First-principles data

NbVSi$_2$ (space group Pmmm, orthorhombic)
functional: DFT (PBE)
density of states within about 0.2 eV of the Fermi level: 0.641 states/eV per atom
mean Fermi velocity: 4.952 10⁵ m/s
shear modulus (Hill average): 76.61 GPa
Young's modulus (Hill average): 199.0 GPa
Poisson's ratio (Hill average): 0.299
longitudinal speed of sound in a polycrystal: 6.834 km/s

Al$_2$PSb (space group P3m1, trigonal), -1.5% strain applied along the [11$\bar{2}$0] axis
functional: PBEsol+D3
remark: doubtful: the gap is so narrow that the bands may be inverted
mean electron effective mass: 0.17 m_e

Zr$_3$Si$_3$N$_8$ (space group C2, monoclinic)
functional: DFT (PBEsol)
hole mass (harmonic mean over directions): 1.399 m_e

AlGaNAs (space group P1)
functional: DFT (r2SCAN)
density of states within about 0.4 eV of the Fermi level: 0.102 states/eV per atom
energy relative to the Cm order with 67% unlike pairs: -1.106 meV/atom

CdZnSn$_2$O$_6$ (space group R3, rhombohedral)
functional: SevenNet-l3i5 (machine-learned potential)
lowest optical phonon at the zone centre (negative if imaginary): 97.19 cm⁻¹

Sc$_2$ZrO$_5$ (space group Cmc2$_1$, orthorhombic)
functional: DFT (PBE)
formation energy: -3.6 eV/atom

AgBS$_2$ (space group R3m, rhombohedral)
functional: HSE06@PBE
calculated band gap: 1.4 eV

HfMo2N3 (space group P-3m1)
functional: PBE+rVV10L
density of states within about 0.2 eV of the Fermi level: 0.497 states/eV per atom

PtIr$_2$Al$_6$ (space group Pmmm, orthorhombic), +0.5% biaxial strain parallel to (001)
functional: DFT (PBEsol)
volume: 17 Å³/atom

Ca2FeNiO5 (space group Ima2)
functional: PBE+U
formation energy: -2.2 eV/atom

InAlAsSb (space group Pmm2)
functional: PET-OMat-S (machine-learned potential)
volume: 30 Å³/atom

ScBCO, 2D slab, at the lattice parameters of GaBCO
functional: hybrid DFT (HSE06)
remark: doubtful
ionization energy: 5.1 eV

Ag$_2$Y (space group Fd$\bar{3}$m, cubic)
functional: DFT (PBEsol)
calculated band gap: 0.0 eV

Cs1 Fe1 Mo2 O8 (space group P-3m1)
functional: DFT (r2SCAN)
remark: doubtful
hole mass (harmonic mean over directions): 2.515 m_e

NiSi (space group Pmmn, orthorhombic), +2.4% strain applied along the [010] axis
functional: DFT (r2SCAN)
remark: without LO-TO splitting
highest zone-center phonon frequency: 418 cm-1
observed: NiSi (Pnma): highest zone-centre phonon 398 cm⁻¹ (film, Raman scattering at room temperature)

Se (space group Pm-3m)
functional: r2SCAN+D4
density of states within about 0.2 eV of the Fermi level: 0.467 states/eV per atom
mean Fermi velocity: 16.51 10⁵ m/s
energy relative to the P3221 structure: 219.3 meV/atom

Tl3VSe4 (space group I-43m), -4.5% biaxial strain in the (001) plane
functional: PET-MAD-S 1.6 (machine-learned potential)
energy relative to the unstrained cell: 20.91 meV/atom
mean in-plane stress, positive in tension: -2.607 GPa

Ta3NbN4 (space group C2/c)
functional: DFT (LDA)
calculated band gap: 0.0 eV

ZnCdO$_2$ (space group P4/mmm, tetragonal)
functional: PET-OMat-S (machine-learned potential)
bulk modulus: 137 GPa

Ir$_5$Sn$_7$ (space group I4mm, tetragonal), -4.5% biaxial strain parallel to (001)
functional: DFT (PBE)
strain normal to the (001) plane: 3.689 %

YScInN$_3$ (space group P3m1, trigonal)
functional: PBE0
calculated band gap: 3.0 eV

MgSO (space group R3m, rhombohedral), +0.8% biaxial strain parallel to (0001)
functional: CHGNet 0.3.0 (machine-learned potential)
volume: 14 Å³/atom

WSeTe, 2D slab
functional: hybrid DFT (HSE06)
calculated band gap: 1.7 eV

AgScBr$_4$ (space group R$\bar{3}$m, rhombohedral)
functional: PET-MAD-S 1.6 (machine-learned potential)
remark: doubtful: it includes the strain energy of another functional's geometry
formation energy: -1.2 eV/atom

NaBeSb (space group P6$_3$/mmc, hexagonal), -2.4% biaxial (0001) strain at constant perpendicular cell length
functional: DFT (PBEsol)
energy relative to the unstrained cell: 14.82 meV/atom
mean in-plane stress, positive in tension: -4.344 GPa

In$_4$N$_3$As (space group Pmm2, orthorhombic), external pressure of 20 GPa
functional: DFT (PBEsol)
lattice constant a: 3.496 Å
lattice constant b: 7.273 Å
lattice constant c: 4.933 Å
density: 7.629 g/cm³
mean distance to the nearest neighbour: 2.129 Å
shortest distance from In to its first shell of neighbours: 2.069 Å

Hf$_2$CN (space group R$\bar{3}$m, rhombohedral), -0.5% biaxial strain parallel to (0001)
functional: MACE-MPA-0 (machine-learned potential)
volume: 12 Å³/atom

Zn$_4$S$_3$Se (space group P3m1, trigonal)
functional: PBE+D3(BJ)
lowest optical phonon at the zone centre (negative if imaginary): 44.65 cm⁻¹

CaBa$_3$O$_8$ (space group R$\bar{3}$, rhombohedral)
functional: DFT (LDA)
hole mass (harmonic mean over directions): 1.260 m_e

CdZnAsI (space group R3m, rhombohedral)
functional: PET-OMAD-S (machine-learned potential)
lowest optical phonon at the zone centre (negative if imaginary): 36.94 cm⁻¹

SnSiO4 (space group Cmmm)
functional: GW (G0W0 from LDA)
calculated smallest direct gap: 3.841 eV

WC (space group P6$_3$mc, hexagonal), +2.4% biaxial strain parallel to (0001)
functional: DFT (LDA)
volume: 12 Å³/atom
observed: unstrained WC (P-6m2): volume 10.38 Å³/atom (diffraction)